GGA-PBE run on RhCo [No. 166] finished: a = 2.642 angstrom, lattice parameter c = 12.71 angstrom, ρ_calc = 10.50 g/cc, mean nearest-neighbour distance = 2.610 angstrom
PET-OMat-S (machine-learned potential) run on zinc-blende cadmium(II) oxide, -0.75% biaxial strain in the (001) plane finished: minimum optical phonon frequency ω_min at the Γ point (imaginary modes negative) = 314.1 cm^-1
GGA-PBEsol run on magnesium germanium nitride [No. 156], +2.25% shear strain between [1-100] and [0001] finished: mean nearest-neighbour distance = 1.874 angstrom, shortest Mg–neighbor distance in the first coordination shell = 1.984 angstrom, d_max from Mg to its first coordination shell = 2.148 angstrom
rSCAN run on ScInGa2O6 [No. 146], on the lattice of ScAl2InO6 finished: CBM effective mass = 0.35 mₑ
SevenNet-0 (machine-learned potential) run on Na2SeO [P-6m2] finished: ΔEf = -0.8 eV per atom
PET-MAD-S 1.6 (machine-learned potential) run on SrSnPb2 [No. 123], at 0.5 GPa finished: mean atomic volume = 30 Å³/atom
r²SCAN run on HfGeSiO6 [No. 3] finished: ρ_calc = 3.864 g/cc, mean nearest-neighbour distance = 1.689 angstrom, a = 5.312 angstrom, lattice parameter b = 6.091 angstrom, lattice parameter c = 5.606 angstrom, angle between the a and c axes of the conventional cell = 117.3 degrees
AM05 run on PbSi6C4Ge3 [R3m] finished: mean atomic volume = 15 Å³/atom
GGA-PBEsol run on wurtzite indium(III) phosphide [No. 186], +0.8% uniaxial strain along [1-100] finished: minimum optical phonon frequency ω_min at the Γ point (imaginary modes negative) = 52.03 cm^-1
GGA-PBE run on YSc2In2N5 [No. 166], -1.5% biaxial strain in the (0001) plane, other dimensions held finished: E(ε) − E(0) = 8.484 meV atom⁻¹, average in-plane normal stress (+ tensile, − compressive) = -7.143 GPa
GGA-PBE run on FeNi [R-3m] finished: net magnetization = 1.6 μB/atom [measured: FeNi (alloy, Fm-3m): saturation moment per atom 1.64 μB (magnetic induction)]
MACE-MPA-0 (machine-learned potential) run on YGa2Al3N6 [P3m1] finished: mean atomic volume = 12 Å³/atom
GGA-PBEsol run on CaPd5 [No. 191], +1.6% biaxial strain in the (0001) plane (remark: without LO-TO splitting) finished: highest optical phonon frequency at Γ = 261 cm^-1
PBE+D3(BJ) run on WNbS4 [No. 187], +0.5% biaxial strain in the (0001) plane finished: mean atomic volume = 18 Å³/atom
GGA-PBEsol run on SrAgSeBr [P4/nmm] finished: ΔEf = -1.2 eV per atom
r²SCAN run on HfSnO4 [No. 123] finished: mean atomic volume = 11 Å³/atom
GGA-PBE run on Hf3SnSe2S6, sheet, +1.5% biaxial strain in its plane finished: E(ε) − E(0) = 4.566 meV atom⁻¹, mean normal membrane stress (tension positive) = 1.183 N/m
PBE+D3(BJ) run on AgH4GaO4 [No. 10] finished: mean atomic volume = 9 Å³/atom
r2SCAN+D3(BJ) run on AuBiF4 [No. 65] finished: mean atomic volume = 19 Å³/atom
r²SCAN run on Ta5V3N8 [No. 42], +1.12% shear strain between [001] and [100] finished: density of states within about 0.4 eV of the Fermi energy = 0.093 states/eV per atom, E(ε) − E(0) = 0.940 meV atom⁻¹, shearing stress (τ) = 2.667 GPa
LDA run on indium(II) telluride [No. 187] finished: mean atomic volume = 34 Å³/atom [measured: InTe (Fm-3m): volume 29.22 Å³/atom (diffraction)]
B3LYP run on 2H-tungsten(IV) selenide, -3.6% uniaxial strain along [0001] finished: computed E_gap = 1.6 eV [measured: unstrained WSe2 (layered bulk crystal, P63/mmc): band gap 1.32 eV (scanning tunnelling spectroscopy)]
GGA-PBEsol run on rubidium magnesium trifluoride [No. 221], on the lattice of KMgF3 finished: Hill shear modulus = 54.21 GPa, Hill-averaged Young's modulus = 136.0 GPa, elastic stiffness coefficient c11 = 163.6 GPa, elastic stiffness coefficient c12 = 56.63 GPa, elastic stiffness coefficient c44 = 54.70 GPa
r²SCAN run on SnWO5 [No. 6], +3.6% uniaxial strain along [001] finished: directionally averaged hole effective mass (harmonic mean) = 2.232 mₑ
GGA-PBEsol run on PbBiO2Cl [No. 63] (remark: without LO-TO splitting) finished: highest optical phonon frequency at Γ = 526 cm^-1
PBE0@PBE run on MgZn3O4 [No. 38], -2.4% biaxial strain in the (010) plane finished: computed Eg^dir = 3.869 eV [measured: MgZn3O4 (alloy, P63mc): band gap 3.83 eV (film, optical absorption)]
PET-OMat-S (machine-learned potential) run on CdMgS2 [P3m1] finished: minimum optical phonon frequency ω_min at the Γ point (imaginary modes negative) = 65.06 cm^-1
GGA-PBEsol run on Ga6Al2PAs7 [No. 156] finished: ΔEf = -0.3 eV per atom
r²SCAN run on CdP4 [P21/c] finished: a = 5.288 angstrom, lattice parameter b = 5.176 angstrom, lattice parameter c = 7.661 angstrom, ρ_calc = 3.793 g/cc, mean nearest-neighbour distance = 2.276 angstrom, angle between the a and c axes of the conventional cell = 99.39 degrees [measured: a = 5.27, b = 5.19, c = 7.66 Å (X-ray diffraction, on the paper's own axes), density 3.9 g/cm³ (monoclinic)]
GW (G0W0@PBE) run on tetragonal bismuthyl chloride finished: computed Eg^dir = 3.723 eV [measured: smallest direct gap 3.5 eV (298 K, optical absorption)]
PET-OMAD-S (machine-learned potential) run on Ta2WMo2 [No. 69], +1.6% uniaxial strain along [001] finished: E(ε) − E(0) = 2.509 meV atom⁻¹, σ_uniaxial (tensile > 0) = 3.077 GPa
GGA-PBE run on bcc niobium metal, at 4 GPa finished: mean atomic volume = 18 Å³/atom [measured: Nb (Im-3m) at ambient pressure: volume 17.98 Å³/atom (diffraction)]